Calculated properties

Crystal  Space group  System  experiment  Method  Remark  Result
Ni3Si  Pm-3m  at 2.5 GPa  -  DFT-r2SCAN  doubtful  density of states N(E) averaged over approximately E_F ± 0.2 eV 0.454 states/eV per atom
Mo2Ti2ZrN5  #12  (001) biaxial strain, ε = -3%  -  DFT-r2SCAN  -  density of states N(E) averaged over approximately E_F ± 0.2 eV 0.420 states/eV per atom; energy relative to the unstrained structure 39.75 meV/atom; average in-plane stress (tensile positive) -21.29 GPa
WHfO4  Cmmm  at 8 GPa  -  RPBE  -  density of states N(E) averaged over approximately E_F ± 0.2 eV 0.753 states/eV per atom
Hg3B2Ge3C2  #187  -  -  DFT-PBE  doubtful  density of states N(E) averaged over approximately E_F ± 0.2 eV 0.310 states/eV per atom
Al5Ti3  #47  -  -  DFT-PBEsol  -  density of states N(E) averaged over approximately E_F ± 0.2 eV 0.589 states/eV per atom
MoHfSe5  #107  -  -  revPBE  -  density of states N(E) averaged over approximately E_F ± 0.2 eV 0.623 states/eV per atom
osbornite (TiN)  -  -  shear modulus = 176.2 GPa, Young's modulus = 450 GPa (298 K), C12 = 165 GPa (cubic), C44 = 163 GPa (cubic)  DFT-PBEsol  -  density of states N(E) averaged over approximately E_F ± 0.2 eV 0.401 states/eV per atom; average band velocity magnitude at E_F 7.355 10⁵ m/s; Voigt–Reuss–Hill shear modulus 201.4 GPa; VRH-averaged elastic modulus E 494.3 GPa; elastic stiffness coefficient c12 131.2 GPa; elastic stiffness coefficient c44 171.5 GPa
MgSiN2  P-6m2  on the lattice of MgGeN2  -  r2SCAN+D3(BJ)  doubtful  density of states N(E) averaged over approximately E_F ± 0.2 eV 0.011 states/eV per atom
Nb3W  #123  at the lattice parameters of WMo3  -  LAK  -  density of states N(E) averaged over approximately E_F ± 0.2 eV 0.994 states/eV per atom; average band velocity magnitude at E_F 6.073 10⁵ m/s
Nb2ZrN3  #71  -  -  LAK  -  density of states N(E) averaged over approximately E_F ± 0.2 eV 0.372 states/eV per atom
ordered Hf0.5Zr0.5WNb  #44  at the lattice parameters of HfZrW2Mo2  -  DFT-PBE  -  density of states N(E) averaged over approximately E_F ± 0.2 eV 0.825 states/eV per atom
Zn2AgMg  #225  at a pressure of 8 GPa  -  PW91  -  density of states N(E) averaged over approximately E_F ± 0.2 eV 0.216 states/eV per atom; average band velocity magnitude at E_F 12.92 10⁵ m/s
MoReP2Cl2  P-6m2  -  -  LAK  -  density of states N(E) averaged over approximately E_F ± 0.2 eV 0.676 states/eV per atom
ZrTaC2  #166  -  -  rev-vdW-DF2  -  density of states N(E) averaged over approximately E_F ± 0.2 eV 0.255 states/eV per atom
D022 Ni3V  -  at a pressure of 8 GPa  -  DFT-PBE  -  density of states N(E) averaged over approximately E_F ± 0.2 eV 0.668 states/eV per atom; average band velocity magnitude at E_F 2.724 10⁵ m/s; Drude plasma energy ħω_p averaged over directions 3.849 eV; basal-plane Drude plasma energy ħω_p 3.903 eV; ħω_p,c 3.740 eV; direction-averaged ρλ 11.70 10⁻¹⁶ Ω m²
Sn2V3Nb3  #155  -  -  rSCAN  -  density of states N(E) averaged over approximately E_F ± 0.2 eV 1.236 states/eV per atom
ordered Hf0.5Zr0.5N  #123  -  -  rev-vdW-DF2  -  density of states N(E) averaged over approximately E_F ± 0.2 eV 0.311 states/eV per atom; average band velocity magnitude at E_F 10.09 10⁵ m/s
PdTeSe  P3m1  -  -  PBE+D3(BJ)  -  density of states N(E) averaged over approximately E_F ± 0.2 eV 0.441 states/eV per atom; average band velocity magnitude at E_F 6.279 10⁵ m/s
NbSSe  -  sheet  -  DFT-PBE  -  density of states N(E) averaged over approximately E_F ± 0.2 eV 0.939 states/eV per atom
Pt5Mo  #8  (001) biaxial strain, ε = +3%  -  DFT-PBE  -  density of states N(E) averaged over approximately E_F ± 0.2 eV 0.926 states/eV per atom
TiFe  #221  -  -  WC  -  density of states N(E) averaged over approximately E_F ± 0.2 eV 0.288 states/eV per atom; average band velocity magnitude at E_F 4.788 10⁵ m/s
Si  Pm-3m  -  -  DFT-r2SCAN  -  density of states N(E) averaged over approximately E_F ± 0.2 eV 0.401 states/eV per atom; average band velocity magnitude at E_F 13.60 10⁵ m/s
Heusler LiPd2Ga  Fm-3m  -  -  DFT-r2SCAN  -  density of states N(E) averaged over approximately E_F ± 0.2 eV 0.422 states/eV per atom; average band velocity magnitude at E_F 6.703 10⁵ m/s
AuLa  #63  -  -  DFT-PBE  -  density of states N(E) averaged over approximately E_F ± 0.2 eV 0.743 states/eV per atom; average band velocity magnitude at E_F 4.259 10⁵ m/s
GeNiSi  #216  (001) in-plane biaxial strain of +2%, no out-of-plane cell relaxation  -  DFT-PBEsol  -  density of states N(E) averaged over approximately E_F ± 0.2 eV 0.346 states/eV per atom; average band velocity magnitude at E_F 7.542 10⁵ m/s; energy relative to the unstrained structure 9.797 meV/atom; average in-plane stress (tensile positive) 5.493 GPa
CaCo2PAs  I4mm  -  -  TPSS  -  density of states N(E) averaged over approximately E_F ± 0.2 eV 0.512 states/eV per atom; electron spin polarization in an energy window around E_F 29.01 %; largest local magnetic moment (spin contribution) 0.580 μ_B
2H-CoBaO3  #194  -  ordered moment = 0.53 μB (for Co, by neutron diffraction, on a powder)  DFT-PBEsol  -  density of states N(E) averaged over approximately E_F ± 0.2 eV 0.469 states/eV per atom; electron spin polarization in an energy window around E_F -95.08 %; largest local magnetic moment (spin contribution) 0.791 μ_B
Sn2CGe  #25  at a pressure of 1.5 GPa  -  DFT-r2SCAN  -  density of states N(E) averaged over approximately E_F ± 0.2 eV 0.267 states/eV per atom; average band velocity magnitude at E_F 8.260 10⁵ m/s
V2SSeTe2  P3m1  -  -  DFT (LDA)  -  density of states N(E) averaged over approximately E_F ± 0.2 eV 0.760 states/eV per atom; electron spin polarization in an energy window around E_F -30.45 %; largest local magnetic moment (spin contribution) 0.958 μ_B
orthorhombic FeB4  -  at a pressure of 10 GPa  -  DFT-PBE  -  density of states N(E) averaged over approximately E_F ± 0.2 eV 0.324 states/eV per atom
V3C2F  P-4m2  +2.4% biaxial strain in the (001) plane, other dimensions held  -  DFT-PBE  -  density of states N(E) averaged over approximately E_F ± 0.2 eV 0.876 states/eV per atom; electron spin polarization in an energy window around E_F 32.38 %; largest local magnetic moment (spin contribution) 0.796 μ_B; average in-plane stress (tensile positive) 8.559 GPa
Zn2La  #74  -  -  AM05  -  density of states N(E) averaged over approximately E_F ± 0.2 eV 0.834 states/eV per atom